Simulation summary

zirconium platinum sulfide ZrPtS$_4$ [P2/m, #10] by GW (G0W0 from PBE) → calculated min. direct gap 1.359 eV
Ruddlesden-Popper TiSr$_2$O$_4$ [I4/mmm, #139], at 8 gigapascals by CHGNet 0.3.0 (machine-learned potential) → volume 13 Å³ per atom [experimental value: TiSr2O4 (I4/mmm) at ambient pressure: volume = 13.58 Å³/atom (diffraction)]
AlCuNF [P3m1, #156] by PET-MAD-S 1.6 (machine-learned potential) → volume 12 Å³ per atom
molybdenum rhenium telluride MoReTe$_4$ [P$\bar{6}$m2, #187] by rVV10 → volume 27 Å³ per atom
vanadium cobalt nickel silicide VCoNiSi$_6$ [I4mm, #107], under biaxial strain of +1% in the (001) plane by revTPSS → density of states N(E) averaged over approximately E$_F$ ± 0.2 eV 0.327 states/eV per atom
cesium vanadium lead chloride Cs$_2$VPbCl$_6$ [Fm$\bar{3}$m, #225] by HSE → calculated bandgap energy 3.2 eV
Cu$_2$As$_2$O$_7$ [C2/m, #12] by GGA-PBEsol (remark: not the ground state) → average nearest-neighbor distance at the 6-coordinate Cu site 2.194 Å
ordered W$_{0.5}$Mo$_{0.5}$Al$_5$ [P312, #149], -0.75% uniaxial strain parallel to [1$\bar{1}$00] by PET-OMat-S (machine-learned potential) → volume 15 Å³ per atom
aluminum tantalum selenide AlTaSe$_4$ [P$\bar{6}$m2, #187], at 1.5 gigapascals by optB88-vdW → volume 22 Å³ per atom
Lu2AgTl [Fm-3m], at 1.5 GPa by GGA-PBEsol → lowest zone-center optical phonon frequency (negative if imaginary) 69.81 cm^-1
tungsten carbide W$_6$C$_5$ [C2/m, #12], +0.5% uniaxial strain parallel to [100] by SevenNet-0 (machine-learned potential) → volume 11 Å³ per atom
GaInPAs [P3m1, #156], under biaxial strain of -0.5% in the (11$\bar{2}$0) plane by GGA-PBEsol → perpendicular strain ε$_⊥$ along the (11$\bar{2}$0) normal 0.350 %
Gd2SbO2 [I4/mmm], on the lattice of Gd2BiO2 by GGA-PBEsol → density of states N(E) averaged over approximately E$_F$ ± 0.2 eV 0.150 states/eV per atom, spin polarization ratio near the Fermi energy -7.67 %, maximum spin magnetic moment on a single atom 6.770 μ_B
TiGeSi$_2$N$_4$O$_2$ [P1, #1], +1% uniaxial strain parallel to [010] by GGA-PBEsol (remark: doubtful) → hole effective mass (harmonic mean over directions) 2.968 m_0
scandium indium aluminum nitride Sc$_4$InAl$_2$N$_7$ [R3m, #160], +0.75% uniaxial strain parallel to [1$\bar{1}$00] by PET-OMat-S (machine-learned potential) → strain energy E$_s$ 0.602 meV per atom, uniaxial stress (+ tensile, − compressive) 2.300 GPa
lithium silver indium selenide LiAgIn$_2$Se$_4$ [I$\bar{4}$, #82] by PET-OMAD-S (machine-learned potential) → E$_f$ -0.6 eV per atom
21R-SiC, under biaxial strain of +3.6% in the (0001) plane by GGA-PBE → volume 11 Å³ per atom [experimental value: unstrained SiC (P3m1): volume = 10.34 Å³/atom (diffraction)]
manganese zinc fluoride Mn$_3$ZnF$_8$ [P$\bar{4}$2m, #111], +1.2% uniaxial strain parallel to [001] by GGA-PBEsol → volume 12 Å³ per atom
intermetallic LaPdInGa [Cmmm, #65], at the lattice parameters of LaNiInGa by vdW-DF → density of states N(E) averaged over approximately E$_F$ ± 0.2 eV 0.696 states/eV per atom
indium vanadium nitride In$_3$V$_3$N$_8$ [P$\bar{6}$, #174] by r²SCAN → conduction-band effective mass 2.19 m_0
α-BeCl$_2$ by rVV10 → hole effective mass (harmonic mean over directions) 2.808 m_0
zinc-blende ZnS, sheared by +1.5% between the [110] and [001] axes by MACE-MPA-0 (machine-learned potential) → strain energy E$_s$ 0.664 meV per atom, τ 0.698 GPa
TiPbO$_2$S [P4mm, #99], at 20 gigapascals by GGA-PBE → length of lattice vector a 3.829 Å, lattice parameter c 4.783 Å, calculated density 7.558 g/cc, avg. NN distance r$_{NN}$ 2.123 Å, shortest center-to-vertex distance in the Pb coordination polyhedron 2.597 Å, longest Pb bond length in the first coordination shell 2.597 Å
ordered AlP$_{0.5}$As$_{0.5}$ [R3m, #160] by r²SCAN → hole effective mass (harmonic mean over directions) 0.307 m_0
ZnGeCrO$_4$ [Pnma, #62] by PBE+U → calculated band gap on the k-point mesh, which may exceed the true gap (0 if below 0.1 eV) 0.00 eV
tin silicide Sn$_5$Si$_7$ [P3m1, #156], under biaxial strain of -1.6% in the (10$\bar{1}$0) plane by LDA → volume 24 Å³ per atom
manganite (HMnO$_2$), at 16 gigapascals by r²SCAN → conduction-band effective mass 1.43 m_0
GeSi3C6 [Cm], +1% biaxial strain in the (001) plane by AM05 → density of states N(E) averaged over approximately E$_F$ ± 0.2 eV 0.158 states/eV per atom
orthorhombic tridymite (SiO$_2$) [C222$_1$, #20], under biaxial strain of -2% in the (001) plane by non-SCC DFTB (tight binding) → volume 13 Å³ per atom [experimental value: unstrained SiO2 (C2221): volume = 15.08 Å³/atom (diffraction)]
In$_6$P$_5$As [P3m1, #156] by SevenNet-0 (machine-learned potential) → volume 27 Å³ per atom
ordered In$_{0.25}$Ga$_{0.75}$S [P3m1, #156] by PBE+D3(BJ) → volume 23 Å³ per atom
lithium strontium phosphide Li$_4$SrP$_2$ [R$\bar{3}$m, #166] by GGA-PBEsol → length of lattice vector a 4.250 Å, lattice parameter c 23.25 Å, calculated density 2.429 g/cc, avg. NN distance r$_{NN}$ 2.584 Å